C12H28BrN (I-4): theory against experiment

Volume
- measured: 8.61 Å³/atom (150 K, diffraction)
- calculated, r²SCAN+rVV10: 8.17 Å³/atom